Simulation summary

crystal & symmetry & case & theory & enthalpy of formation [eV atom⁻¹] & observed \\
\hline
Co2Si & Pnma & - & HSEsol & -0.28 & formation enthalpy = -115 kJ/mol (298 K) \\
L12 Cu3Pd & - & - & r²SCAN-L & -0.10 & - \\
tetragonal Au2Y & I4/mmm & - & HSE06, corrected for spin-orbit coupling & -0.89 & formation enthalpy = -253.8 kJ/mol, or -0.8768 eV/atom (high-temperature direct synthesis calorimetry) \\
pyrite FeS2 & Pa-3 & - & DFT-r2SCAN & -0.51 & formation enthalpy = -177.5 kJ/mol (298 K) \\
B2 RuTi & Pm-3m & - & DFT (LDA) & -0.76 & formation enthalpy = -154 kJ/mol (by calorimetry) \\
marcasite-type OsP2 & - & - & LAK & -0.52 & formation enthalpy = -31.5 kcal/mol (298 K) \\
monoclinic Ag7P3PbS12 & P21/c & - & r²SCAN-L & -0.29 & - \\
TaV2 Laves phase & Fd-3m & - & revPBE & -0.11 & - \\
tetragonal CdGe2OS6Sr2 & P-421m & - & PBE0 & -1.36 & - \\
tetragonal CeIn5Rh & P4/mmm & - & PBE0 & -0.67 & - \\
cubic Ag2MoO4 & Fd-3m & - & r²SCAN+rVV10 & -1.32 & formation enthalpy = -200.5 kcal/mol, or -1.242 eV/atom (298 K) \\
Heusler Co2GaV & - & - & rVV10 & -0.28 & formation enthalpy = -113 kJ/mol (at 298 K, by direct synthesis calorimetry) \\
tetragonal FHg & I4/mmm & - & OFR2 & -1.20 & formation enthalpy = -485 kJ/mol for Hg2F2 (298 K) \\
1T-NiTe2 & P-3m1 & - & optB86b-vdW & -0.23 & formation enthalpy = -21 kcal/mol (298 K) \\
BGO (Bi4Ge3O12) & - & - & HSE06, corrected for spin-orbit coupling & -1.37 & - \\
AlB2-type TiB2 & P6/mmm & - & vdW-DF3-opt2 & -1.09 & formation enthalpy = -328 kJ/mol, or -1.13 eV/atom (298 K, calorimetry) \\
orthorhombic B4O7Pb & Pmn21 & - & revPBE & -2.07 & formation enthalpy = -2858 kJ/mol (298 K) \\
Pd2Al & Pnma & - & AM05 & -0.84 & - \\
alpha-ThSi2-type LaSi2 & - & - & optB88-vdW & -0.63 & formation enthalpy = -0.633 eV/atom (298 K) \\
delta-CsI3Sn & - & - & PBE0 & -1.04 & - \\
Na2SiO3 & Cmc21 & on the r2SCAN structure & RPA & -2.62 & formation enthalpy = -363 kcal/mol, or -2.62 eV/atom (298 K) \\
alpha-GeTe & R3m & - & LAK & 0.03 & formation enthalpy = -7.8 kcal/mol (298 K) \\
rhombohedral CsO8Te3Y & R-3 & - & revPBE & -1.54 & - \\
Dy2S3 & Pnma & - & vdW-DF3-opt2 & -2.22 & - \\